{"formula": "monoclinic W₄S₆TeSe", "sg": "Pm", "xc": "GFN1-xTB (tight binding)", "remark": "doubtful: it relaxed to a cell whose proportions differ from the given one's by over 8%", "calculated bandgap energy [eV]": 1.27}
{"formula": "orthorhombic BaTeS₃", "sg": "Pnma", "xc": "HSE06", "calculated bandgap energy [eV]": 2.77}
{"formula": "rhombohedral Pb₅S₃Te₂", "sg": "R3̄m", "case": "(010) facet, 6.5 Å film", "xc": "HISS", "calculated bandgap energy [eV]": 0.30}
{"formula": "orthorhombic titanium phosphide TiP₄", "sg": "Cmmm", "xc": "HSE06", "calculated bandgap energy [eV]": 0.00}
{"formula": "tetragonal Ca-Au-In-Al compound Ca₂Au₃InAl₄", "sg": "P4̄m2", "xc": "r2SCAN", "calculated bandgap energy [eV]": 0.00}
{"formula": "B31 nickel monosilicide", "case": "(001) facet, 13.8 Å film", "xc": "r²SCAN+rVV10", "calculated bandgap energy [eV]": 0.00, "observed": "bulk NiSi (Pnma): band gap = 0 eV (a metal, no gap)"}
{"formula": "orthorhombic Ca₂BN₂Cl", "sg": "Pnma", "xc": "HSE06", "calculated bandgap energy [eV]": 4.48, "observed": "band gap = 3.99 eV (powder, diffuse reflectance)"}
{"formula": "rhombohedral Co-Al compound Co₃Al₄", "sg": "R3m", "case": "(112̄0) facet, 6.8 Å film", "xc": "WC", "calculated bandgap energy [eV]": 0.00}
{"formula": "monoclinic indium aluminum sulfide InAlS₃", "sg": "C2/m", "case": "isolated sheet, 2 layers", "xc": "HISS+SOC", "calculated bandgap energy [eV]": 3.08}
{"formula": "SrAu2Sn2", "sg": "P21/m", "xc": "r²SCAN+SOC", "calculated bandgap energy [eV]": 0.00}
{"formula": "monoclinic CdSn₅Te₅Se", "sg": "Cm", "xc": "HSE06", "remark": "doubtful: so small a gap may close between the k-points", "calculated bandgap energy [eV]": 0.08}
{"formula": "monoclinic sodium carbodiimide", "sg": "C2/m", "case": "(010) facet, 19.8 Å film", "xc": "HISS", "calculated bandgap energy [eV]": 4.44}
{"formula": "HfNbCSn", "case": "(101̄0)-oriented film, about 8 Å thick, with Pb for the outermost Sn", "xc": "optB86b-vdW", "calculated bandgap energy [eV]": 0.00}
{"formula": "orthorhombic Y₅SbBi₄", "sg": "Immm", "case": "(100) facet, 8.8 Å film", "xc": "r2SCAN", "calculated bandgap energy [eV]": 0.00}
{"formula": "Cs2KHSe2O8", "sg": "C2/m", "xc": "HISS", "calculated bandgap energy [eV]": 7.14}
{"formula": "tetragonal yttrium palladium germanide Y₂PdGe₂", "sg": "P4/mbm", "case": "(100) facet, 13.5 Å film", "xc": "HSE06", "calculated bandgap energy [eV]": 0.00}
{"formula": "trigonal PtSSe", "sg": "P3̄m1", "case": "isolated sheet, 1 layer", "xc": "r2SCAN", "calculated bandgap energy [eV]": 1.79}
{"formula": "trigonal ZnCd₃S₂Te₂", "sg": "P3m1", "case": "(112̄0) facet, 10.7 Å film", "xc": "HSE06", "calculated bandgap energy [eV]": 2.14}
{"formula": "rhombohedral titanium indium nitride Ti₂In₂N", "sg": "R3̄m", "xc": "HSE06", "calculated bandgap energy [eV]": 0.00}
{"formula": "hexagonal Be-Zr compound Be₂Zr", "sg": "P6/mmm", "case": "(101̄1) facet, 9.2 Å film", "xc": "HSE06", "calculated bandgap energy [eV]": 0.00}
{"formula": "orthorhombic calcium indium oxide", "sg": "Cmcm", "xc": "HSE06", "calculated bandgap energy [eV]": 3.21, "observed": "CaIn2O4 (Pnma): band gap = 3.2 eV (powder, approximate, RuO2-loaded photocatalyst)"}
{"formula": "CdSnTe2", "sg": "P4/mmm", "xc": "M06-SX", "calculated bandgap energy [eV]": 0.00}
{"formula": "monoclinic potassium tin bromide K₂SnBr₄", "sg": "C2/m", "case": "(001) facet, 15.7 Å film", "xc": "HSE06", "calculated bandgap energy [eV]": 3.23}
{"formula": "tetragonal copper germanide Cu₈Ge", "sg": "I4/mmm", "case": "(100) facet, 15.3 Å film", "xc": "HSE12s", "calculated bandgap energy [eV]": 0.00}
{"formula": "monoclinic silver iron oxide", "sg": "C2/c", "xc": "HSE06", "remark": "doubtful", "calculated bandgap energy [eV]": 1.61, "observed": "AgFeO2 (3-layer polytype, R-3m): optical gap = 1.82 eV (powder, diffuse reflectance)"}
{"formula": "Zn2CdTe3", "sg": "Cmc21", "xc": "HISS", "calculated bandgap energy [eV]": 2.30}
{"formula": "InGa3P3As", "sg": "R3m", "case": "(11-20) surface, 5.9 Å film", "xc": "HISS", "calculated bandgap energy [eV]": 1.28}
{"formula": "zirconium nitride Zr₄N₅", "case": "(100)-oriented film, about 11 Å thick", "xc": "PBEsol", "calculated bandgap energy [eV]": 0.00}
{"formula": "Ag2IrBr6", "sg": "R-3", "xc": "r²SCAN+D3(BJ)", "calculated bandgap energy [eV]": 0.00}
{"formula": "orthorhombic uranium vanadium carbide UVC₂", "sg": "Pnma", "case": "(100) facet, 11.0 Å film", "xc": "PBEsol", "calculated bandgap energy [eV]": 0.00}
{"formula": "ZnAl", "sg": "P4/nmm", "case": "(100) surface, 12.7 Å film", "xc": "PBEsol", "calculated bandgap energy [eV]": 0.00}
{"formula": "orthorhombic Li-Ca-Bi compound LiCaBi", "sg": "Pnma", "xc": "HSE06", "calculated bandgap energy [eV]": 1.00}